According to optPBE-vdW, Cd2MnI2Cl4 (C2/m) has a magnetic moment per atom of 0.56 Bohr magnetons per atom.
At the PBEsol+SOC level, intermetallic ScTiFe<sub>4</sub> (F-43m, No. 216) (remark: doubtful) shows a magnetic moment per atom of 1.00 Bohr magnetons per atom.
At the DFT-PBEsol level, L10 PdMn (P4/mmm, No. 123) (+3% [001] uniaxial strain) shows a magnetic moment per atom of 0.00 Bohr magnetons per atom.
According to DFT-r2SCAN, MoKCs<sub>2</sub>BrF<sub>5</sub> (I4mm, No. 107) ((001) plane strained biaxially by -1.5%) has a magnetic moment per atom of 0.30 Bohr magnetons per atom.
According to PBEsol+SOC, sodium terbium oxide (NaTbO<sub>2</sub>) (I4<sub>1</sub>/amd, No. 141) ((001) plane strained biaxially by -0.5%) has a magnetic moment per atom of 1.48 Bohr magnetons per atom.
According to AM05, manganese chromium tin oxide (MnCr<sub>2</sub>SnO<sub>6</sub>) (R3, No. 146) has a magnetic moment per atom of 0.10 Bohr magnetons per atom.
According to DFT-PBEsol, Mn6GaSn2Si3 (Cmmm) (at 4 GPa) has a magnetic moment per atom of 0.53 Bohr magnetons per atom.
At the DFT-HSE06 level, L10 CoPt (P4/mmm) (remark: doubtful: the cell isn't fully relaxed) shows a magnetic moment per atom of 1.34 Bohr magnetons per atom. Measurements on it find a net moment of 1.2 μB/atom.
At the DFT-PBEsol level, B2 HfCo (Pm-3m, No. 221) (remark: not the ground state) shows a magnetic moment per atom of 0.20 Bohr magnetons per atom.
According to DFT-HSE06, Mo<sub>3</sub>TiS<sub>5</sub>Se<sub>3</sub> (P3m1, No. 156) (at the lattice parameters of TiSn<sub>3</sub>S<sub>5</sub>Se<sub>3</sub>) has a magnetic moment per atom of 0.35 Bohr magnetons per atom.
According to DFT-r2SCAN, intermetallic NiCu (Pm-3m, No. 221) has a magnetic moment per atom of 0.12 Bohr magnetons per atom.
According to vdW-DF2, MnAuCuGeSe<sub>4</sub> (I-4, No. 82) has a magnetic moment per atom of 0.45 Bohr magnetons per atom.
At the vdW-DF2 level, intermetallic TaWCo<sub>4</sub> (Cmmm, No. 65) shows a magnetic moment per atom of 0.41 Bohr magnetons per atom.
At the DFT-PBEsol level, chromium cadmium indium fluoride (CrCdInF<sub>6</sub>) (P312, No. 149) (at the lattice parameters of MoCdInF<sub>6</sub>) shows a magnetic moment per atom of 0.33 Bohr magnetons per atom.
According to rev-vdW-DF2, intermetallic Co<sub>2</sub>Fe<sub>3</sub> (C2/m, No. 12) has a magnetic moment per atom of 2.20 Bohr magnetons per atom.
At the MS-B86bl level, KReCl6 (R-3) shows a magnetic moment per atom of 0.25 Bohr magnetons per atom.
According to LDA (VWN), intermetallic LiPd<sub>2</sub>Ni<sub>9</sub> (P-3m1, No. 164) has a magnetic moment per atom of 0.47 Bohr magnetons per atom.
According to DFT-PBEsol, Ag3PdNi (P2/m) (at 4 GPa) has a magnetic moment per atom of 0.02 Bohr magnetons per atom.
At the HSEsol level, beta-MnNi (+0.8% [110] uniaxial strain) shows a magnetic moment per atom of 2.50 Bohr magnetons per atom.
According to HSE12, Co4NiPd3Si4 (I-42m) has a magnetic moment per atom of 0.49 Bohr magnetons per atom.
According to DFT-PBEsol, ω-iron (remark: doubtful) has a magnetic moment per atom of 0.50 Bohr magnetons per atom. Measurements on Fe (Im-3m) find a saturation moment per atom of 2.21 μB (0 K).
According to DFT (LDA), calcium manganese arsenide (CaMn<sub>2</sub>As<sub>2</sub>) (P-3m1, No. 164) ((0001) plane strained biaxially by +3%) (remark: not the ground state) has a magnetic moment per atom of 1.75 Bohr magnetons per atom.
According to DFT-HSE06, CuCeOTe (P4/nmm, No. 129) has a magnetic moment per atom of 0.25 Bohr magnetons per atom.
At the DFT-HSE06 level, Fe<sub>2</sub>Pb<sub>2</sub>OS<sub>2</sub>F<sub>2</sub> (I4/mmm, No. 139) ((001) plane strained biaxially by -1%) shows a magnetic moment per atom of 0.89 Bohr magnetons per atom.